Computed values

GFN1-xTB (tight binding) run on Si (C2/m), +3.6% uniaxial strain along [100], other dimensions held (remark: without LO-TO splitting) finished: top zone-centre optical mode = 444 cm⁻¹ [lab value: unstrained Si (diamond cubic, Fd-3m): highest zone-centre phonon = 520 cm⁻¹ (single crystal, micro-Raman)]
PBE+D3(BJ) run on Mo2SeTe3 (P3m1, no. 156), +2% strain applied along the [11-20] axis (remark: without LO-TO splitting) finished: top zone-centre optical mode = 312 cm⁻¹
SevenNet-l3i5 (machine-learned potential) run on LaYAl2Se6 (R32) (remark: without LO-TO splitting) finished: top zone-centre optical mode = 284 cm⁻¹
DFT-LDA run on TlAlPAs (P3m1, no. 156) (remark: without LO-TO splitting) finished: top zone-centre optical mode = 381 cm⁻¹
DFT-LDA run on AgTaO3 (Pm-3m), -1% biaxial strain in the (001) plane (remark: without LO-TO splitting) finished: top zone-centre optical mode = 640 cm⁻¹
SevenNet-l3i5 (machine-learned potential) run on TiSiN2O (Cc, no. 9) (remark: without LO-TO splitting) finished: top zone-centre optical mode = 932 cm⁻¹
r2SCAN meta-GGA run on iridium monosilicide (P2_13, no. 198), +1% strain applied along the [001] axis (remark: without LO-TO splitting) finished: top zone-centre optical mode = 354 cm⁻¹
r2SCAN meta-GGA run on TiSiC2 (P3m1, no. 156), +1% strain applied along the [0001] axis (remark: without LO-TO splitting) finished: top zone-centre optical mode = 743 cm⁻¹
DFT-LDA run on rocksalt calcium monoselenide (remark: without LO-TO splitting) finished: top zone-centre optical mode = 192 cm⁻¹ [lab value: highest zone-centre phonon = 168 cm⁻¹ (single crystal, infrared reflection)]
PET-OMat-S+D3(BJ) (machine-learned potential) run on antimonyl bromide (Pnma, no. 62) (remark: without LO-TO splitting) finished: top zone-centre optical mode = 527 cm⁻¹
DFT (PBE) run on Ni3SSe2 (Cmcm, no. 63) (remark: without LO-TO splitting) finished: top zone-centre optical mode = 351 cm⁻¹
PET-OMAD-S (machine-learned potential) run on HfSiC2 (R3m, no. 160) (remark: without LO-TO splitting) finished: top zone-centre optical mode = 771 cm⁻¹
PET-MAD-S 1.6 (machine-learned potential) run on Pb2SSe (R-3m), +1.5% biaxial strain in the (0001) plane, other dimensions held (remark: without LO-TO splitting) finished: top zone-centre optical mode = 181 cm⁻¹
DFT-LDA run on CsCl-type MgY (remark: without LO-TO splitting) finished: top zone-centre optical mode = 233 cm⁻¹
PET-OMat-S (machine-learned potential) run on Cd2SSe (P-4m2), +3% biaxial strain in the (001) plane, other dimensions held (remark: without LO-TO splitting) finished: top zone-centre optical mode = 211 cm⁻¹
DFT (PBE) run on tungsten disulphide, isolated sheet, strained -1% along both in-plane axes (remark: without LO-TO splitting) finished: top zone-centre optical mode = 431 cm⁻¹
SevenNet-0 (machine-learned potential) run on CdZnS2 (P3m1) (remark: without LO-TO splitting) finished: top zone-centre optical mode = 294 cm⁻¹
DFT (PBE) run on HfSTe, isolated sheet, strained +0.5% along both in-plane axes (remark: without LO-TO splitting) finished: top zone-centre optical mode = 280 cm⁻¹
MACE-MPA-0 (machine-learned potential) run on Au4HfS4 (I-42m, no. 121) (remark: without LO-TO splitting) finished: top zone-centre optical mode = 298 cm⁻¹
PET-MAD-S 1.6 (machine-learned potential) run on Hg3Se2Te (P3m1, no. 156) (remark: without LO-TO splitting) finished: top zone-centre optical mode = 172 cm⁻¹
DFT (PBEsol) run on yttrium platinum bismuth (F-43m, no. 216) (remark: without LO-TO splitting) finished: top zone-centre optical mode = 164 cm⁻¹
DFT (PBE) run on rocksalt caesium fluoride (remark: without LO-TO splitting) finished: top zone-centre optical mode = 103 cm⁻¹ [lab value: CsF (Fm-3m): highest zone-centre phonon = 127 cm⁻¹ (film, far-infrared transmission)]
SevenNet-l3i5 (machine-learned potential) run on cubic perovskite lead metastannate, under 3 GPa (remark: without LO-TO splitting) finished: top zone-centre optical mode = 654 cm⁻¹
DFT (PBEsol) run on SnGe3 (P-3m1), +3% biaxial strain in the (0001) plane (remark: without LO-TO splitting) finished: top zone-centre optical mode = 259 cm⁻¹
PET-MAD-S 1.6 (machine-learned potential) run on Al3P2As (P3m1, no. 156) (remark: without LO-TO splitting) finished: top zone-centre optical mode = 440 cm⁻¹
PET-OMAD-S+D3(BJ) (machine-learned potential) run on Sc2Te2ClI (P3m1, no. 156) (remark: without LO-TO splitting) finished: top zone-centre optical mode = 289 cm⁻¹
DFT (PBE) run on Ge5Si2C3 (R3m, no. 160) (remark: without LO-TO splitting) finished: top zone-centre optical mode = 736 cm⁻¹
SevenNet-l3i5 (machine-learned potential) run on Sc2ZnPb (P4/mmm) (remark: without LO-TO splitting) finished: top zone-centre optical mode = 162 cm⁻¹
PW91 run on trigonal barium silicide, (0001) biaxial strain, ε = -4.5% (remark: without LO-TO splitting) finished: top zone-centre optical mode = 454 cm⁻¹ [lab value: BaSi2 (orthorhombic, Pnma): highest zone-centre phonon = 486 cm⁻¹ (film, Raman microscopy)]
DFT (PBE) run on stannic oxide (P4_2/nmc, no. 137), under 2 GPa (remark: without LO-TO splitting) finished: top zone-centre optical mode = 691 cm⁻¹ [lab value: SnO2 (rutile, P42/mnm) at ambient pressure: highest zone-centre phonon = 777 cm⁻¹ (single crystal, B2g mode)]
PET-OMat-S (machine-learned potential) run on ScMg2Se3F (P-6m2) (remark: without LO-TO splitting) finished: top zone-centre optical mode = 337 cm⁻¹
DFT (PBEsol) run on Ag2HgSiTe4 (I-42m) (remark: without LO-TO splitting) finished: top zone-centre optical mode = 339 cm⁻¹